HSE06 hybrid DFT gives orthorhombic MgTi2O2(PO4)2 (Fdd2, no. 43) a theoretical band gap of 4.68 eV. Experiment gives MgTi2O2(PO4)2 (P21/c) a band gap of 3.37 eV (powder, diffuse reflectance).
r2SCAN meta-GGA gives Mg4Au2In (R-3m) a formation energy of -0.41 eV/atom.
r2SCAN meta-GGA predicts that tetragonal BaMgZnSn2 (I-4m2, no. 119) has a reflectance (450 nm) of 52 %, a reflectance (550 nm) of 56 %, a reflectance (633 nm) of 52 % and a reflectance (650 nm) of 51 %.
r2SCAN meta-GGA predicts that ZnSe3O9 (Cc) has a nearest neighbours (Se–O) of 1.59 Å and a nearest neighbours (Zn–O) of 1.97 Å.
HSE06 hybrid DFT gives monoclinic KFe2(HSeO3)(SeO3)3 (P2, no. 3) a sizes of the largest moments within atomic spheres (Fe) of 4.04 μB and a sizes of the largest moments within atomic spheres (O) of 0.11 μB.
r2SCAN meta-GGA gives monoclinic ordered RhGe0.75Si0.25 (Pm, no. 6) a mean Bader charge (Rh) of -0.50 e, a mean Bader charge (Ge) of 0.41 e and a mean Bader charge (Si) of 0.80 e.
r²SCAN+rVV10 predicts that monoclinic Ca2CeThP4 (P2/m, no. 10) has an elastic constant (C46) of 11.6 GPa.
r²SCAN+rVV10 predicts that monoclinic BiInAl2Se6 (C2/c, no. 15) has a mean Bader charge (Bi) of 1.21 e, a mean Bader charge (In) of 1.28 e, a mean Bader charge (Al) of 2.23 e and a mean Bader charge (Se) of -1.16 e.
r²SCAN+rVV10 gives triclinic C20H16N4O16Yb2 (P-1, no. 2) a bulk modulus of 32 GPa.
r²SCAN+rVV10 shifted to the HSE06 gap predicts that triclinic C4H8ClN5 (P-1, no. 2) has a refractive index at long wavelengths of 1.74, an electronic permittivity of 3.01, a refractive index at 589 nm of 1.77, a birefringence at long wavelengths of 0.380, a birefringence at 589 nm of 0.415 and a Abbe number of 31.
r2SCAN meta-GGA predicts that UMnB4 (Pbam) has a states at the Fermi level per eV per atom of its element (U 6d) of 0.12, a states at the Fermi level per eV per atom of its element (U 5f) of 1.22, a states at the Fermi level per eV per atom of its element (Mn 3d) of 0.38 and a states at the Fermi level per eV per atom of its element (B 2p) of 0.045.
r2SCAN meta-GGA predicts that tetragonal Zr3Pd2Zn (P4mm, no. 99) has a shear modulus of 44.7 GPa, a Young's modulus of 120 GPa, a Poisson ratio of 0.35, a density of 8.25 g/cm³, a hydrostatic bulk modulus of 130 GPa and a universal anisotropy index of 0.67.
r2SCAN meta-GGA predicts that MgCu2P2 (P-3m1) has an interband ε2 (0.5 eV) of 40, an interband ε2 (0.75 eV) of 29, an interband ε2 (1 eV) of 18, an interband ε2 (1.25 eV) of 13, an interband ε2 (1.5 eV) of 9.7 and an interband ε2 (2 eV) of 3.5.
r²SCAN + SOC predicts that orthorhombic SrPt3O6 (Cmmm, no. 65) has a valence spin splitting of 0.00 meV, a valence spin splitting coefficient α of 0.00 eV Å, a conduction spin splitting of 0.00 meV and a conduction spin splitting coefficient α of 0.00 eV Å.
r2SCAN meta-GGA gives monoclinic NaLi2Mg2SbO6 (C2/m, no. 12) a mean electron effective mass of 0.48 m_e.
r²SCAN+U shifted to the HSE06 gap gives Zr2MoO6 (P-1) a refractive index at 589 nm (at 30° from b) of 2.36, a refractive index at 589 nm (at 23° from c) of 2.52 and a refractive index at 589 nm (at 13° from a) of 2.92.
r2SCAN meta-GGA predicts that tetragonal LaPtCuGa2 (P4/nmm, no. 129) has a resistivity times mean free path along worst axis of 26.0 ×10⁻¹⁶ Ω m².
r²SCAN+rVV10 predicts that orthorhombic B3N3H3Br3 (Pnma, no. 62) has a hole mass (along c) of 1.4 m_e, a hole mass (along b) of 8.6 m_e and a hole mass (along a) of 11 m_e.
r2SCAN meta-GGA predicts that cubic CoIrAl2 (Fm-3m, no. 225) has an interband ε2 (3 eV) of 11 and an interband ε2 (5 eV) of 6.8.
r2SCAN meta-GGA predicts that trigonal AgSeF6 (P312, no. 149) has a plasma frequency of 2.12 eV, a rms Fermi velocity of 3.08 ×10⁵ m/s, a resistivity times mean free path of 34.2 ×10⁻¹⁶ Ω m², a lowest plasma frequency of 1.88 eV, a highest plasma frequency of 2.54 eV and a resistivity times mean free path along best axis of 23.8 ×10⁻¹⁶ Ω m².
r²SCAN+rVV10 predicts that Na3RaAs2 (Immm) has an electron density of states mass of 0.59 m_e, an effective density of conduction states at 300 K of 1.1e+19 per cm³, a distance to the next conduction band of 0.62 eV, a hole mass of 0.95 m_e, a hole density of states mass of 2.3 m_e and an effective density of valence states at 300 K of 8.5e+19 per cm³.
r2SCAN meta-GGA predicts that monoclinic Ca2SbO2Se2 (C2/m, no. 12) has a states at the Fermi level per eV per atom of its element (Ca 3d) of 0.063, a states at the Fermi level per eV per atom of its element (Sb 5s) of 0.38, a states at the Fermi level per eV per atom of its element (Sb 5p) of 0.030, a states at the Fermi level per eV per atom of its element (O 2p) of 0.14 and a states at the Fermi level per eV per atom of its element (Se 4p) of 0.24.
r²SCAN+rVV10 gives monoclinic Na4SrGe2Se6 (C2, no. 5) an electron density of states mass of 1.2 m_e, an effective density of conduction states at 300 K of 3.2e+19 per cm³, a distance to the next conduction band of 0.41 eV, a hole mass of 3.5 m_e, a hole density of states mass of 6.4 m_e and an effective density of valence states at 300 K of 4.1e+20 per cm³.
r2SCAN meta-GGA gives rhombohedral CaNiIr2Al4 (R-3m, no. 166) a plasma frequency of 4.20 eV, a rms Fermi velocity of 5.68 ×10⁵ m/s, a resistivity times mean free path of 19.6 ×10⁻¹⁶ Ω m², a lowest plasma frequency of 1.86 eV, a highest plasma frequency of 4.97 eV and a resistivity times mean free path along best axis of 15.2 ×10⁻¹⁶ Ω m².